| compound | space group | functional | result | measured |
|---|---|---|---|---|
| monoclinic Nb₂Se | C2/m, No. 12 | r2SCAN | dω/dP of the highest-frequency phonon 2.6 cm-1/GPa; −d ln ω_max/d ln V 1.31; lowest mode Grüneisen constant from 50 cm-1 upwards 0.3; bulk modulus 128 GPa | - |
| monoclinic BiSbTe₃ | P2₁/m, No. 11 | r²SCAN+rVV10 | dω/dP of the highest-frequency phonon 4.2 cm-1/GPa; −d ln ω_max/d ln V 0.70; lowest mode Grüneisen constant from 50 cm-1 upwards 0.1; bulk modulus 26 GPa | - |
| CaFe2O4-type BaLa₂O₄ | - | r2SCAN | dω/dP of the highest-frequency phonon 4.4 cm-1/GPa; −d ln ω_max/d ln V 0.67; lowest mode Grüneisen constant from 50 cm-1 upwards -0.6; bulk modulus 82 GPa | - |
| MgV4O10 | Amm2 | r²SCAN+U | dω/dP of the highest-frequency phonon 0.2 cm-1/GPa; −d ln ω_max/d ln V 0.01; lowest mode Grüneisen constant from 50 cm-1 upwards -1.1; bulk modulus 70 GPa | - |
| La2BiN | P4/nmm | r²SCAN+rVV10 | dω/dP of the highest-frequency phonon 5.1 cm-1/GPa; −d ln ω_max/d ln V 0.67; lowest mode Grüneisen constant from 50 cm-1 upwards -2.4; bulk modulus 63 GPa | - |
| hexagonal ZrNiGa | P6̄2m, No. 189 | r2SCAN | dω/dP of the highest-frequency phonon 3.3 cm-1/GPa; −d ln ω_max/d ln V 2.11; lowest mode Grüneisen constant from 50 cm-1 upwards 1.2; bulk modulus 153 GPa | - |
| orthorhombic Sr₃Al₂Si₂ | Immm, No. 71 | r2SCAN | dω/dP of the highest-frequency phonon 8.9 cm-1/GPa; −d ln ω_max/d ln V 1.01; lowest mode Grüneisen constant from 50 cm-1 upwards 0.6; bulk modulus 45 GPa | - |
| monoclinic K₃NaMo₂O₈ | C2/c, No. 15 | r2SCAN | dω/dP of the highest-frequency phonon 4.6 cm-1/GPa; −d ln ω_max/d ln V 0.15; bulk modulus 30 GPa | - |
| tetragonal ordered In₀.₇₅Ga₀.₂₅Sb | I4̄2m, No. 121 | r²SCAN+rVV10 | dω/dP of the highest-frequency phonon 6.7 cm-1/GPa; −d ln ω_max/d ln V 1.55; lowest mode Grüneisen constant from 50 cm-1 upwards -0.5; bulk modulus 48 GPa | - |
| orthorhombic CuS₂ | Pnnm, No. 58 | r2SCAN | dω/dP of the highest-frequency phonon 3.0 cm-1/GPa; −d ln ω_max/d ln V 0.50; lowest mode Grüneisen constant from 50 cm-1 upwards 0.4; bulk modulus 85 GPa | CuS2 (Pa-3): bulk modulus 98.8 GPa (powder, X-ray diffraction to 7 GPa) |
| orthorhombic Zn₃BeO₄ | Pmn2₁, No. 31 | r2SCAN | dω/dP of the highest-frequency phonon 7.6 cm-1/GPa; −d ln ω_max/d ln V 1.74; lowest mode Grüneisen constant from 50 cm-1 upwards -1.3; bulk modulus 166 GPa | - |
| eta-TiNi₃ | P6₃/mmc, No. 194 | r2SCAN | dω/dP of the highest-frequency phonon 3.1 cm-1/GPa; −d ln ω_max/d ln V 2.20; lowest mode Grüneisen constant from 50 cm-1 upwards 1.3; bulk modulus 214 GPa | - |
| hexagonal Co₂Al₅ | P6₃/mmc, No. 194 | r2SCAN | dω/dP of the highest-frequency phonon 4.4 cm-1/GPa; −d ln ω_max/d ln V 1.29; lowest mode Grüneisen constant from 50 cm-1 upwards 0.77; bulk modulus 138 GPa | - |
| cubic Au₂TiAl | Fm3̄m, No. 225 | r2SCAN | dω/dP of the highest-frequency phonon 3.8 cm-1/GPa; −d ln ω_max/d ln V 2.64; lowest mode Grüneisen constant from 50 cm-1 upwards 2.64; bulk modulus 155 GPa | - |
| monoclinic As₂Se₃ | C2/m, No. 12 | r²SCAN+rVV10 | dω/dP of the highest-frequency phonon 0.2 cm-1/GPa; −d ln ω_max/d ln V 0.02; lowest mode Grüneisen constant from 50 cm-1 upwards -0.4; bulk modulus 24 GPa | As2Se3 (amorphous): bulk modulus 14 GPa (adiabatic) |
| orthorhombic BaSi₆N₈ | Imm2, No. 44 | r2SCAN | dω/dP of the highest-frequency phonon 3.1 cm-1/GPa; −d ln ω_max/d ln V 0.47; lowest mode Grüneisen constant from 50 cm-1 upwards -0.11; bulk modulus 171 GPa | - |
| monoclinic SbF₅ | C2/c, No. 15 | r²SCAN+rVV10 | dω/dP of the highest-frequency phonon 4.5 cm-1/GPa; −d ln ω_max/d ln V 0.12; lowest mode Grüneisen constant from 50 cm-1 upwards 0.0; bulk modulus 19 GPa | - |
| monoclinic Y₅Nb₂O₁₂ | C2/m, No. 12 | r2SCAN | dω/dP of the highest-frequency phonon 4.6 cm-1/GPa; −d ln ω_max/d ln V 0.97; lowest mode Grüneisen constant from 50 cm-1 upwards -0.1; bulk modulus 161 GPa | - |
| PdBe5 | F-43m | r2SCAN | dω/dP of the highest-frequency phonon 7.2 cm-1/GPa; −d ln ω_max/d ln V 1.25; lowest mode Grüneisen constant from 50 cm-1 upwards 1.1; bulk modulus 152 GPa | - |
| monoclinic BaSr₅Te₆ | C2/m, No. 12 | r²SCAN+rVV10 | dω/dP of the highest-frequency phonon 4.8 cm-1/GPa; −d ln ω_max/d ln V 1.20; lowest mode Grüneisen constant from 50 cm-1 upwards -0.3; bulk modulus 36 GPa | - |
| C54-TiSi₂ | - | r2SCAN | dω/dP of the highest-frequency phonon 4.8 cm-1/GPa; −d ln ω_max/d ln V 1.57; lowest mode Grüneisen constant from 50 cm-1 upwards 0.74; bulk modulus 147 GPa | bulk modulus 148.9 GPa (single crystal, Hill average of Nakamura's measured elastic constants) |
| trigonal BaPdIrO₆ | P312, No. 149 | r2SCAN | dω/dP of the highest-frequency phonon 4.7 cm-1/GPa; −d ln ω_max/d ln V 0.64; lowest mode Grüneisen constant from 50 cm-1 upwards -0.39; bulk modulus 94 GPa | - |
| cubic Ba₂MgTeO₆ | Fm3̄m, No. 225 | r2SCAN | dω/dP of the highest-frequency phonon 6.5 cm-1/GPa; −d ln ω_max/d ln V 1.13; lowest mode Grüneisen constant from 50 cm-1 upwards 0.69; bulk modulus 126 GPa | - |
| tetragonal BaAl₄Sb₂O₁₂ | I4/m, No. 87 | r2SCAN | dω/dP of the highest-frequency phonon 6.3 cm-1/GPa; −d ln ω_max/d ln V 1.24; lowest mode Grüneisen constant from 50 cm-1 upwards -0.41; bulk modulus 162 GPa | - |